PET-MAD-S 1.6 (machine-learned potential) gives GeSc2Te4 (space group I-4m2) a lowest zone-center optical phonon frequency (negative if imaginary) of -69.29 cm⁻¹. PBE predicts that perovskite caesium calcium fluoride (+2% isotropic strain within the (001) plane) has a calculated band-gap energy of 6.7 eV. MACE-MPA-0 (machine-learned potential) predicts that MnFeCoNi (space group P3m1) has a G_VRH of 76.75 GPa, a Hill-averaged Young's modulus of 200.5 GPa, an elastic stiffness constant C11 of 285.9 GPa, an elastic stiffness constant C12 of 140.8 GPa, an elastic stiffness constant C13 of 86.14 GPa and an elastic stiffness constant C33 of 353.2 GPa. In the lab, MnFeCoNi (Fm-3m) shows a shear modulus of 77 GPa (polycrystal). PBE+U gives K2FeC2O6 (space group Fdd2) a largest single-site spin moment (m_max) of 3.730 Bohr magnetons. BLYP gives Hf2MoRu3Si3 (space group Amm2) a ΔEf of -0.6 eV/atom. HSE06 predicts that GeZnO2 (space group P21/m) (in the SnZnO2 lattice) has a calculated band-gap energy of 2.0 eV. PBE gives alpha-trisilicon tetranitride (-1.5% isotropic strain within the (0001) plane) a calculated lowest direct bandgap of 5.002 eV. As measured, unstrained Si3N4 (P31c) has an optical gap of 5.6 eV (powder, diffuse reflectance edge). PET-OMat-S (machine-learned potential) gives AlMoCo2 (space group Cmmm) (remark: without LO-TO splitting) a highest optical phonon frequency at Γ of 350 cm⁻¹. PBE+D3(BJ) gives Cd2ZnCl6 (space group P-3m1) (uniaxial [11-20] strain of +1.5%) a calculated band-gap energy of 3.6 eV. LDA gives InGa2Al2As5 (space group Cm) a calculated lowest direct bandgap of 0.360 eV. GW (G₀W₀@PBE) predicts that wurtzite gallium mononitride has a calculated lowest direct bandgap of 2.820 eV. When it is measured, the band gap is 3.4 eV (wurtzite, at Γ). PBE gives Zn4SSeTe2 (space group P3m1) a conduction-band effective mass of 0.09 m₀. MACE-MPA-0 (machine-learned potential) gives NbNiSi (space group F-43m) a volume of 15 Å³ per atom. PET-MAD-S 1.6 (machine-learned potential) predicts that LuRu3Si2 (space group P6/mmm) has a G_VRH of 101.5 GPa, a Hill-averaged Young's modulus of 260.0 GPa, an elastic stiffness constant C11 of 307.2 GPa, an elastic stiffness constant C12 of 112.2 GPa, an elastic stiffness constant C13 of 154.0 GPa and an elastic stiffness constant C33 of 342.6 GPa. PBE gives a free-standing 2D crystal of molybdenum(IV) sulfide (uniaxial strain of +0.5% parallel to the shortest primitive vector) an E_strain of 0.230 meV per atom and a 2D uniaxial stress σ (positive in tension) of 0.609 N/m. PBE+D3(BJ) predicts that NbPBr (space group P-6m2) (-1% isotropic strain within the (0001) plane) has an a of 3.327 Å, a unit-cell edge length c of 24.30 Å, a crystal density of 5.813 g/cm3, a mean nearest-neighbour distance of 2.547 Å, a d_min(Nb–first shell) of 2.438 Å and a longest Nb bond length in the first coordination shell of 2.681 Å.